Simulation summary

compound, symmetry, system, experiment, method, result
BeYSi, I41md, -, -, r2SCAN meta-GGA, magnetic moment 0.00 Bohr magnetons per atom
Li2MgGa, P-43m, (111) surface, -, r2SCAN meta-GGA, surface energy 0.82 J/m2
ceria (cerium dioxide), Fm-3m, -, "bulk modulus 202 GPa (cubic fluorite, high-pressure powder XRD)", r2SCAN meta-GGA, bulk modulus K 192 GPa
ZnGa2SiN4, I-4, -, -, HSE06 hybrid DFT, magnetic moment 0.00 Bohr magnetons per atom
half-Heusler MgAuSn, F-43m, -, -, r2SCAN meta-GGA, "minimum plasma frequency over polarization directions 6.85 eV; ωp,mid/ωp,max (principal values) 1; fraction of incident solar radiation absorbed by a flat surface 34 %; luminous transmittance in daylight (10 nm film) 71 %; plasmonic FOM (−Re ε/Im ε) at 633 nm 1.57; reflectivity at 633 nm 66 %"
Ba2CuO3, C2/m, -, -, r2SCAN+U, calculated Kane energy at the minimum direct band gap 1.30 eV; calculated absorption onset relative to the band gap 0.07 eV; optical birefringence at 589 nm 2.635; refractive index at 589 nm 2.15
HgGe4Te5, P3m1, (01-11)-oriented surface, -, r2SCAN+rVV10, surface energy 0.39 J/m2
Ti2AuGdO6, Pmc21, (100)-oriented surface, -, r2SCAN meta-GGA, surface energy 0.84 J/m2
Li2SiP2, Fdd2, carriers: both, -, "HSE06 with spin-orbit coupling where it matters, averaged at 300 K, over all directions", direction-averaged hole mass from HSE06 0.78 mₑ
CaSrNaGeN3, C2/m, -, -, r2SCAN meta-GGA, volume per atom 14.9 A^3/atom
Cr2AlTe4, Fd-3m, -, -, r2SCAN meta-GGA, bulk modulus K 55 GPa
Ge2SeS, P21/m, -, "Ge2SeS (alloy, Pnma): band gap 1.28 eV (optical absorption)", HSE06 hybrid DFT, calculated bandgap 1.42 eV